Simulation summary

Within PBE, LiNbO3 (C2/c) is found to have a V/N of 12.0 Å³ per atom. Measurements on LiNbO3 (R3c) find a volume of 10.63 Å³/atom (293 K, diffraction).